{"compound": "galena (lead sulfide)", "space_group": "Fm-3m, No. 225", "method": "MS2", "K0 [GPa]": 60, "experiment": "bulk modulus = 52 GPa"}
{"compound": "Sr2Co2O5", "space_group": "Ima2, No. 46", "method": "RPBE", "site-resolved spin magnetic moment of Co [μB]": 2.46, "site-resolved spin magnetic moment of O [μB]": 0.33, "experiment": "ordered moment = 3.12 μB (for Co, give or take 0.13, the larger of two, on the octahedral site, at 10 K, by neutron diffraction, on a powder)"}
{"compound": "chromium(III) sulfate", "space_group": "R-3, No. 148", "method": "HSE06+D3", "remark": "D3 may have made this false; in its own antiferromagnetic order", "net magnetic moment μ [μ_B/atom]": 0.00}
{"compound": "rhodium(III) oxide", "space_group": "R-3c, No. 167", "system": "geometry optimized with r2SCAN", "method": "G0W0 and the Bethe-Salpeter equation, for the lowest exciton, which may be dark or indirect", "remark": "estimated for the indirect exciton, with the direct one at 1.67 eV", "theoretical optical gap [eV]": 1.49, "experiment": "optical gap = 1.22 eV (corundum, 298 K, indirect, reflectance)"}
{"compound": "hauerite (MnS2)", "space_group": "Pa-3", "method": "OFR2", "site-resolved spin magnetic moment of Mn [μB]": 4.02, "experiment": "ordered moment = 5 μB (for Mn, 4.2 K)"}
{"compound": "Bi4Si3O12", "space_group": "I-43d", "method": "r2SCANh", "elastic constant C33 [GPa]": 144, "elastic constant C44 [GPa]": 54.9, "elastic constant C66 [GPa]": 54.9}
{"compound": "defect chalcopyrite mercury thiogallate", "system": "geometry optimized with r2SCAN", "method": "CAM-B3LYP", "theoretical smallest direct gap [eV]": 5.27, "experiment": "smallest direct gap = 2.84 eV"}
{"compound": "V4O7", "space_group": "P-1", "method": "r2SCAN+rVV10", "length of lattice vector a [Å]": 5.528, "b [Å]": 6.750, "lattice parameter c [Å]": 6.952, "unit-cell parameter α [°]": 64.44, "lattice angle β [°]": 70.34, "angle between the a and b axes [°]": 75.22, "experiment": "a = 5.504 Å (four-circle X-ray diffraction, on the paper's own axes)"}
{"compound": "Dy4GaSbS9", "space_group": "Aea2, No. 41", "method": "r2SCAN+D3", "length of lattice vector a [Å]": 13.419, "b [Å]": 13.753, "lattice parameter c [Å]": 13.973, "experiment": "a = 13.476, b = 13.81, c = 14.011 Å (293 K, diffraction, on the paper's own axes)"}
{"compound": "KV4O10", "space_group": "Cmcm", "method": "DFT-r2SCAN", "remark": "in its own antiferromagnetic order", "net magnetic moment μ [μ_B/atom]": 0.00}
{"compound": "layered cesium antimony iodide", "system": "geometry optimized at the r²SCAN+rVV10 level", "method": "LC-ωPBE", "theoretical smallest direct gap [eV]": 5.59}
{"compound": "BiMn2O5", "space_group": "Pbam", "method": "MS2", "formation energy from the elements [eV per atom]": -1.80}
{"compound": "GdPt", "space_group": "Pnma, No. 62", "method": "DFT-r2SCAN", "formation energy from the elements [eV per atom]": -1.27, "experiment": "formation enthalpy = -218.6 kJ/mol (powder, direct synthesis calorimetry)"}
{"compound": "tetragonal rutile tin dioxide", "method": "optB86b-vdW", "K0 [GPa]": 185, "experiment": "bulk modulus = 200 GPa (cassiterite, isothermal)"}
{"compound": "kesterite copper zinc germanium sulfide", "method": "DFT-HSE06", "theoretical bandgap [eV]": 2.00, "experiment": "band gap = 2.11 eV (10 K, optical transmission)"}
{"compound": "dicobalt silicide", "space_group": "Pnma, No. 62", "method": "DFT-r2SCAN", "formation energy from the elements [eV per atom]": -0.31, "experiment": "formation enthalpy = -115 kJ/mol, or -0.399 eV/atom (298 K)"}
{"compound": "olivine cadmium orthogermanate", "method": "optB88-vdW", "atomic volume [Å3/atom]": 14.0, "experiment": "volume = 13.54 Å³/atom (diffraction)"}
{"compound": "molybdenum pentafluoride", "space_group": "C2/m, No. 12", "method": "r2SCANh", "net magnetic moment μ [μ_B/atom]": 0.00}
{"compound": "CsCl-type TiFe", "method": "revPBE", "aggregate shear modulus [GPa]": 97.0, "polycrystalline elastic modulus E [GPa]": 248, "isotropic Poisson's ratio": 0.276, "elastic constant C11 [GPa]": 372, "elastic constant C12 [GPa]": 90.8, "elastic constant C13 [GPa]": 90.8, "experiment": "C11 = 310 GPa (B2 (CsCl type), ultrasonic resonance and velocity), C12 = 86 GPa (B2 (CsCl type), ultrasonic resonance and velocity)"}
{"compound": "BaZnP2O7", "space_group": "P-1", "method": "B3LYP", "theoretical bandgap [eV]": 6.56}
{"compound": "C14 LaOs2", "method": "r2SCAN+rVV10", "atomisation energy per atom [eV per atom]": 7.19}
{"compound": "spinel mercury indium sulfide", "system": "geometry optimized with r2SCAN", "method": "PBE0", "theoretical smallest direct gap [eV]": 2.32, "experiment": "smallest direct gap = 1.75 eV (optical reflection)"}
{"compound": "wüstite (iron(II) oxide)", "system": "lattice parameters and atomic positions from r2SCAN+U", "method": "G0W0@r2SCAN+U", "theoretical smallest direct gap [eV]": 2.31}
{"compound": "hcp Tm", "space_group": "P63/mmc", "method": "revPBE+D3", "longitudinal elastic wave velocity [km s⁻¹]": 3.08, "transverse elastic wave velocity [km s⁻¹]": 1.86, "Debye temperature [K]": 199, "experiment": "longitudinal speed of sound = 3.02 km/s, transverse speed of sound = 1.809 km/s (293 K), Debye temperature = 200 K (0 K, from elastic constants)"}